PET-OMat-S (machine-learned potential) run on B19 WIr (remark: without LO-TO splitting) finished: highest-frequency Γ mode without LO–TO splitting = 176 1/cm
PET-OMAD-S (machine-learned potential) run on orthorhombic SrCuO2, (010) in-plane biaxial strain of -3%, no out-of-plane cell relaxation (remark: without LO-TO splitting) finished: highest-frequency Γ mode without LO–TO splitting = 643 1/cm [experiment: unstrained SrCuO2 (Cmcm): highest zone-centre phonon 580 cm⁻¹ (single crystal, polarized far-infrared reflectivity fit)]
DFT-PBEsol run on SrGaN [P4/nmm], -3% uniaxial strain along [100], other dimensions held (remark: without LO-TO splitting) finished: highest-frequency Γ mode without LO–TO splitting = 679 1/cm
rVV10 run on orthorhombic SiTe2 [Ibam], -0.75% equibiaxial strain in (001) (remark: without LO-TO splitting) finished: highest-frequency Γ mode without LO–TO splitting = 379 1/cm